First-principles data

With DFT (PBEsol), we obtain for neutral H at an interstitial site in C$_{3}$Ta$_{2}$Ti (space group Immm) (30-atom cell) an electronic density of states near the Fermi level (within about 0.4 eV) of 0.287 states/eV per atom.

With r2SCAN+D3(BJ), we obtain for Sb substituting for Te (site 3 of 5) in W2Mo2Se3Te5 (space group Pm) (10% Sb) an electronic density of states near the Fermi level (within about 0.4 eV) of 0.310 states/eV per atom.

With r2SCAN+D3(BJ), we obtain for a neutral Se vacancy (6-fold site) in Bi3Se4 (space group R-3m) (28-atom cell) (remark: doubtful) an electronic density of states near the Fermi level (within about 0.4 eV) of 0.069 states/eV per atom.

With PBE+D3(BJ), we obtain for an As substitutional on Se (site 1 of 3) in Pt$_{2}$Se$_{6}$Ti (space group P-3m1) (1 in 24) an electronic density of states near the Fermi level (within about 0.4 eV) of 0.321 states/eV per atom.

Experimentally, VCo2Al (Fm-3m) has an ordered moment of 0.92 μB (for Co). With r2SCAN meta-GGA, we obtain for VCo2Al (space group Fm-3m) an electronic density of states near the Fermi level (within about 0.4 eV) of 0.361 states/eV per atom and a largest local spin magnetic moment μ$_{spin}$ of 1.124 μB.

Calculations on As substituting for P in BaPtP (space group P213) (1 in 16) with DFT-LDA yield an electronic density of states near the Fermi level (within about 0.4 eV) of 0.396 states/eV per atom.

Calculations on a neutral Sn vacancy defect (site 1 of 4) in C$_{5}$Ge$_{3}$Si$_{4}$Sn$_{4}$ (space group Pm) (32-atom cell) with r2SCAN+D3(BJ) yield an electronic density of states near the Fermi level (within about 0.4 eV) of 0.172 states/eV per atom.

Calculations on CZr$_{3}$ (space group P6$_{3}$22) with SCAN yield an electronic density of states near the Fermi level (within about 0.4 eV) of 0.909 states/eV per atom.

With DFT (PBEsol), we obtain for Na substituting for Ca in CaScPt4 (space group F-43m) (1 in 4) an electronic density of states near the Fermi level (within about 0.4 eV) of 0.657 states/eV per atom.

Calculations on a neutral native Ag interstitial in 4H-silver (36-atom cell) with DFT (PBEsol) (remark: doubtful) yield an electronic density of states near the Fermi level (within about 0.4 eV) of 0.251 states/eV per atom.

Calculations on neutral Pb on the Te site in CdPbTe$_{2}$ (space group R-3m) (28-atom cell) with DFT-LDA yield an electronic density of states near the Fermi level (within about 0.4 eV) of 0.288 states/eV per atom.

With DFT (PBEsol), we obtain for C substituting for N (1-fold site) in a sheet of BiMoN3 (16.7% C) (remark: doubtful) an electronic density of states near the Fermi level (within about 0.4 eV) of 0.653 states/eV per atom.

With PBE+rVV10L, we obtain for a neutral Ge vacancy defect (site 2 of 5) in CGe$_{5}$ (space group P-1) (24-atom cell) an electronic density of states near the Fermi level (within about 0.4 eV) of 0.232 states/eV per atom.

With r2SCAN+SOC, we obtain for a neutral Os vacancy defect in OsPt$_{4}$ (space group R-3m) (35-atom cell) an electronic density of states near the Fermi level (within about 0.4 eV) of 1.065 states/eV per atom.

Experimentally, NiO (Fm-3m) has an ordered moment of 2.2 μB (for Ni, 300 K, magnetic X-ray scattering). Calculations on bunsenite (nickel oxide) with WC (remark: not the ground state) yield an electronic density of states near the Fermi level (within about 0.4 eV) of 0.930 states/eV per atom, a spin polarization near the Fermi level of -3.80 % and a largest local spin magnetic moment μ$_{spin}$ of 0.113 μB.

Calculations on a Zn substitutional on Fe (site 3 of 4) in Fe$_{5}$Ni$_{3}$ (space group C222) (under +2% of biaxial strain in the (001) plane ({110} on the underlying cubic axes), 5% Zn) with optB88-vdW yield an electronic density of states near the Fermi level (within about 0.4 eV) of 0.996 states/eV per atom, a spin polarization near the Fermi level of -42.82 %, a net spin magnetization integrated over the cell of 55.9 μB and a largest local spin magnetic moment μ$_{spin}$ of 2.569 μB.

Calculations on A15 Nb3Sn (space group Pm-3n) with DFT-LDA (remark: doubtful) yield an electronic density of states near the Fermi level (within about 0.4 eV) of 1.082 states/eV per atom.

With vdW-DF2, we obtain for a Li substitutional on Ag in L11 AgPt (25% Li) an electronic density of states near the Fermi level (within about 0.4 eV) of 0.411 states/eV per atom.

Calculations on a B substitutional on C in cubic titanium carbide (1 in 16) with r2SCAN meta-GGA yield an electronic density of states near the Fermi level (within about 0.4 eV) of 0.156 states/eV per atom.

Calculations on Ge$_{2}$LaNi$_{2}$ (space group I4/mmm) with DFT (PBEsol) yield an electronic density of states near the Fermi level (within about 0.4 eV) of 0.752 states/eV per atom.

Calculations on a neutral Pt vacancy defect in L1₁-ordered CuPt (32-atom cell) with DFT (PBE) yield an electronic density of states near the Fermi level (within about 0.4 eV) of 0.562 states/eV per atom.

With DFT (PBE), we obtain for Hf3CN2 (space group Fmmm) an electronic density of states near the Fermi level (within about 0.4 eV) of 0.224 states/eV per atom.

With DFT (PBEsol), we obtain for fluorite-type Al$_{2}$Cu an electronic density of states near the Fermi level (within about 0.4 eV) of 0.282 states/eV per atom.

With rSCAN, we obtain for PdPtSi$_{2}$ (space group Pmc2$_{1}$) (under +2.4% of biaxial strain in the (010) plane (on the ordered crystal's own axes)) an electronic density of states near the Fermi level (within about 0.4 eV) of 0.236 states/eV per atom.

Calculations on AlB$_{3}$P$_{2}$Sb$_{2}$ (space group Cmm2) with r2SCAN meta-GGA yield an electronic density of states near the Fermi level (within about 0.4 eV) of 0.038 states/eV per atom.

Calculations on titanium nitride with WC yield an electronic density of states near the Fermi level (within about 0.4 eV) of 0.428 states/eV per atom.

Calculations on a Ga substitutional on Si (next to 3 Co, 1 Ni and 1 Si) in CoHfNiSi$_{2}$ (space group C2/m) (1 in 12) with r2SCAN meta-GGA yield an electronic density of states near the Fermi level (within about 0.4 eV) of 0.592 states/eV per atom.

Calculations on a sheet of SnGeS2TeSe with PBE+D3(BJ) yield an electronic density of states near the Fermi level (within about 0.4 eV) of 0.231 states/eV per atom.

Calculations on Ge$_{2}$PbSi (space group P-4m2) with r2SCAN meta-GGA yield an electronic density of states near the Fermi level (within about 0.4 eV) of 0.084 states/eV per atom.

With DFT (PBE), we obtain for a neutral Si vacancy defect (site 3 of 4) in ordered Si$_{0.5}$Ge$_{0.125}$Sn$_{0.375}$ (space group R3m) (32-atom cell) an electronic density of states near the Fermi level (within about 0.4 eV) of 0.160 states/eV per atom.

In experiments on unstrained LaMnSi2 (Cmcm), the ordered moment is 2.07 μB (for Mn, 2 K, neutron powder diffraction). With DFT (PBEsol), we obtain for LaMnSi2 (space group Cmcm) (under -1% of biaxial strain in the (010) plane) an electronic density of states near the Fermi level (within about 0.4 eV) of 0.505 states/eV per atom, a spin polarization near the Fermi level of -19.78 % and a largest local spin magnetic moment μ$_{spin}$ of 1.782 μB.

With AM05, we obtain for a Ga substitutional on Si in AlBaSi (space group P-6m2) (25% Ga) an electronic density of states near the Fermi level (within about 0.4 eV) of 0.538 states/eV per atom.